Computed values

With WC, we obtain for AlB3P3As (Pm) a m_h* (harmonic average over directions) of 0.357 m_e. Calculations on trigonal ordered Cd0.5Hg0.5S (No. 156) (+1.2% biaxial strain in the (0001) plane) with PBEsol yield a lowest zone-center optical phonon frequency (negative if imaginary) of 32.66 cm-1, a κ_l,avg (300 K) of 2.675 W/mK, a phonon thermal conductivity κ_ph in the plane normal to c at room temperature of 2.994 W/mK, a lattice thermal conductivity κ_L along c at room temperature of 2.036 W/mK and a mean phonon thermal conductivity κ_ph at room temperature, excluding phonon-isotope scattering of 2.714 W/mK. With rev-vdW-DF2, we obtain for rhombohedral WSSe (No. 160) (+1.5% biaxial strain in the (0001) plane, other dimensions held) an E_strain of 6.831 meV per atom and an average in-plane normal stress (+ tensile, − compressive) of 3.689 GPa. Calculations on tetragonal CaMgAu2 (No. 123) with PET-OMat-S (machine-learned potential) yield a bulk modulus K of 61 GPa. With GFN1-xTB (tight binding), we obtain for InGaPAs (P3m1) (+1.6% biaxial strain in the (10-10) plane) an atomic volume of 24.9 A^3/atom. Calculations on orthorhombic BaSr3H4As4 (No. 44) with PBEsol yield an atomic volume of 23.6 A^3/atom. With PBEsol, we obtain for tetragonal NaTaAs2 (No. 122) (remark: doubtful) a low-frequency dielectric constant of 20.6. Calculations on orthorhombic Y2Co4AlGa3 (No. 38) (on the lattice of Y2Rh4AlGa3) with r²SCAN+rVV10 yield a N(E) within ~0.2 eV of E_F of 0.552 states/eV per atom. With HSEsol, we obtain for B4P3Sb (Amm2) (+0.75% uniaxial strain along [001]) a computed electronic band gap of 0.95 eV. With MN12-SX, we obtain for monoclinic Ba2LaTaO6 (No. 12) (-2% biaxial strain in the (001) plane) a computed electronic band gap of 5.14 eV. Calculations on FeCu2Ga4 (I4/mmm) with PBEsol yield a formation enthalpy of -0.11 eV atom⁻¹. Calculations on AgTlS (Pnma) with r2SCAN (remark: without LO-TO splitting) yield a top zone-centre optical mode of 266 cm-1. Calculations on monoclinic Ti3Zn2Al (No. 10) with HSE06 yield a computed electronic band gap of 0.00 eV. With r²SCAN+D3(BJ), we obtain for Kr (P63/mmc) (remark: without LO-TO splitting) a top zone-centre optical mode of 50 cm-1. With PBEsol+DMFT, we obtain for tetragonal La2NiP2 (No. 139) (-1.5% biaxial strain in the (100) plane) a computed electronic band gap of 0.00 eV. With r2SCAN, we obtain for cubic FeCoAl2 (No. 225) (at 10 GPa) a N(E) within ~0.2 eV of E_F of 0.655 states/eV per atom, a Fermi velocity averaged over the Fermi surface of 3.730 10⁵ m/s, a shear modulus (VRH average) of 160.8 GPa, a Young's modulus (Voigt–Reuss–Hill average) of 394.3 GPa, a c11 of 418.2 GPa and a c12 of 151.2 GPa. With HSE06+D3, we obtain for COS (R3m) (at 4.5 GPa) a computed electronic band gap of 5.45 eV. Calculations on monoclinic Na2InScSeS3 (No. 6) with r2SCAN yield a lowest zone-center optical phonon frequency (negative if imaginary) of 78.86 cm-1, an average electronic part of the relative permittivity of 5.775 and a static refractive index n(0) averaged over directions of 2.403. With r2SCAN, we obtain for tetragonal CsK2AsO4 (No. 121) (at 5 GPa) a lowest zone-center optical phonon frequency (negative if imaginary) of 53.37 cm-1, an average electronic part of the relative permittivity of 2.676, a static refractive index n(0) averaged over directions of 1.636 and an extraordinary minus ordinary refractive index of -0.002. With PBEsol, we obtain for Ru3CoNi2 (Pmmm) (remark: without LO-TO splitting) a top zone-centre optical mode of 248 cm-1. Calculations on BeCd4Te5 (I-4) (at 2 GPa) with r2SCAN yield a low-frequency dielectric constant of 10.1. Measurements on unstrained Y2O3 (Ia-3) find a volume of 14.87 Å³/atom (diffraction). With PBEsol, we obtain for monoclinic yttrium(III) oxide (+2.25% uniaxial strain along [100]) an atomic volume of 13.6 A^3/atom. Calculations on MgTiIrZn (F-43m) with PET-OMAD-S (machine-learned potential) yield a lowest zone-center optical phonon frequency (negative if imaginary) of 116.0 cm-1. Calculations on orthorhombic LaYMn2Co2Sb4 (No. 21) with PBEsol yield an atomic volume of 20.2 A^3/atom.